## SrCa5S6 [C2/m], (010) surface, 12.1 Å film
rev-vdW-DF2 results
calculated lowest direct bandgap: 2.074 eV

## rhombohedral Cu2TeBr6 [R-3, No. 148], 2D sheet, 2 layers
HSE06+D3 results
calculated lowest direct bandgap: 2.631 eV
harmonic average of the effective mass of holes over crystal directions: 3.011 m₀

## SbAt3 [R-3], sheet, 2 layers
HSE03 results
calculated lowest direct bandgap: 1.948 eV
harmonic average of the effective mass of holes over crystal directions: 1.338 m₀

## tetragonal Be2SeTe [I-42d, No. 122], (110)-oriented surface, 7.6 Å film
PBEsol+D3 results
calculated lowest direct bandgap: 2.487 eV

## monoclinic RuPSe [P21/c, No. 14]
HSE06 results
calculated lowest direct bandgap: 1.494 eV

## monoclinic WMoSSe3 [P21/m, No. 11], 2D sheet, 1 layer
HSE06@PBE results
calculated lowest direct bandgap: 2.067 eV

## monoclinic Ga5NPAs3 [Cm, No. 8]
HSEsol results
calculated lowest direct bandgap: 0.549 eV

## Ga2SnTe [I-42d]
HSE06 results
calculated lowest direct bandgap: 0.606 eV

## In3Ga2As2Sb3 [R3m], (11-20) surface, 8.8 Å film
HISS results
calculated lowest direct bandgap: 1.602 eV

## tetragonal barium chromate (BaCrO4) [I41/amd, No. 141]
HSE06 results
calculated lowest direct bandgap: 4.049 eV
expt.: BaCrO4 (Pnma): band gap 2.63 eV (powder, UV-visible diffuse reflectance)

## tetragonal In2SbBi [I-42d, No. 122], (110)-oriented surface, 4.7 Å film
GW (G0W0@r2SCAN) results
calculated lowest direct bandgap: 2.330 eV

## CsHIF7 [P-1], (100) surface, 10.2 Å film
HSEsol+SOC results
calculated lowest direct bandgap: 5.810 eV

## tetragonal SrGaN [P4/nmm, No. 129], (100)-oriented surface, 5.7 Å film
PBEsol results
remark: doubtful: the gap is so narrow that the bands may be crossed or inverted
calculated lowest direct bandgap: 0.788 eV

## tetragonal MgZn2Se3 [I-4m2, No. 119], (100)-oriented surface, 10.1 Å film
HSE06 results
calculated lowest direct bandgap: 3.009 eV

## SrUO4 [R-3m]
PBEsol+U results
calculated lowest direct bandgap: 2.965 eV

## monoclinic In3SbS6 [P21/m, No. 11], (010)-oriented surface, 5.8 Å film
r2SCAN results
calculated lowest direct bandgap: 1.020 eV